Calculated properties

In the lab, Cu2CoSiS4 (I-42m) shows a volume of 17.87 Å³/atom (diffraction). Within r2SCAN meta-GGA, Cu2CoSiS4 (I-42m) is found to have a volume of 18 Å³ per atom.
KNbCl6 (potassium hexachloroniobate(V)) (F-43m) was studied in revPBE (remark: doubtful), where its hole mass (harmonic mean over directions) equals 1.672 m_e.
YGa2N3 (P-3m1) (on the lattice of YSc2N3) was studied in DFT-LDA, where its mean electron effective mass equals 0.25 electron masses.
Experiment gives AuTi3 (Pm-3m) a volume of 17.83 Å³/atom (diffraction). α-AuTi3 was studied in DFT (PBEsol), where its volume equals 16 Å³ per atom.
ordered Cd0.4Zn0.6Se0.8Te0.2 (Imm2) was studied in DFT (PBE), where its volume equals 27 Å³ per atom.
ilmenite-type zinc tin trioxide (R-3) ((0001) plane strained biaxially by +3%) was studied in GLLB-SC (remark: doubtful), where its hole mass (harmonic mean over directions) equals 2.696 m_e.
An ultrathin sheet of BiMnS4Sb was studied in LAK, where its net magnetic moment equals 0.7 μB per atom.
Within vdW-DF-cx, Au2PbS5Sn (P3m1) is found to have a theoretical band gap of 0.0 eV.
Within rev-vdW-DF2, ReS2Te2Ti (P3m1) is found to have a formation energy of -0.5 eV per atom.
Within DFT (PBEsol), an ultrathin sheet of GaIn2Se3 (uniaxial strain of +1% parallel to the shortest primitive vector) is found to have a hole mass (harmonic mean over directions) of 3.086 m_e, an energy relative to the unstrained cell of 0.527 meV/atom and a uniaxial stress, positive in tension of 0.543 N/m.
Within DFT (PBEsol), GdB12 (gadolinium dodecaboride) (Fm-3m) (uniaxial strain ∥ [110]: -1%) is found to have a net magnetic moment of 0.5 μB per atom.
Within PET-OMAD-S (machine-learned potential), β-trisilicon tetranitride (P63/m) ((0001) plane strained biaxially by -1.6%) is found to have an energy relative to the unstrained cell of 8.894 meV/atom and a mean in-plane stress, positive in tension of -8.583 GPa.
Within DFT (PBE), Ge4Ni2Rh2Y3 (Immm) is found to have a net magnetic moment of 0.0 μB per atom.
Within DFT (PBEsol), AlN2P (R3m) is found to have an elastic constant C11 of 137.4 GPa, an elastic constant C12 of 247.5 GPa, an elastic constant C13 of 74.22 GPa, an elastic constant C33 of 326.7 GPa and an elastic constant C44 of 85.11 GPa.
Ga4Al3Sb3As4 (R3m) was studied in PET-MAD-S 1.6 (machine-learned potential), where its formation energy equals -0.4 eV per atom.
When unstrained AgTi (tP4, P4/nmm) is measured, a = 4.11 Å. Within DFT (PBEsol), B11 AgTi (uniaxial strain ∥ [001]: +1.5%) is found to have a lattice constant a of 2.860 Å, a lattice constant c of 8.160 Å, a density of 7.750 g/cm³, a mean distance to the nearest neighbour of 2.816 Å, a shortest distance from Ti to its first shell of neighbours of 2.772 Å and a longest distance from Ti to its first shell of neighbours of 2.910 Å.